DFT results

GGA-PBEsol run on ZnSnPSb(010) surface (Cc), 12.7 Å thick film finished: theoretical bandgap energy = 0.27 eV
HSE12s run on Al5P2As2Sb (Cm) finished: theoretical bandgap energy = 1.43 eV
HISS run on YWN₂(001) surface (Pnma), 15.6 Å thick film finished: theoretical bandgap energy = 0.00 eV
HSE run on Ra₂SrPo₃ (P3̄m1) finished: theoretical bandgap energy = 2.17 eV
GGA-PBEsol run on Cd5S3Te2 (Imm2) finished: theoretical bandgap energy = 0.20 eV [measured: CdS0.6Te0.4 (alloy): optical gap = 1.54 eV (film, direct allowed transition, Tauc plot)]
HSE run on Ca₂LaIr(100) surface (Pnma), 3.8 Å thick film finished: theoretical bandgap energy = 0.00 eV
HSE run on AuAg₅(101̄0) surface (P6̄2m), 4.3 Å thick film finished: theoretical bandgap energy = 0.00 eV
HSE12s run on Sr₂CuO₃ (Immm) (remark: doubtful: a missing or small moment may come from starting with too little spin, or none) finished: theoretical bandgap energy = 0.00 eV [measured: band gap = 1.5 eV (single-chain cuprate)]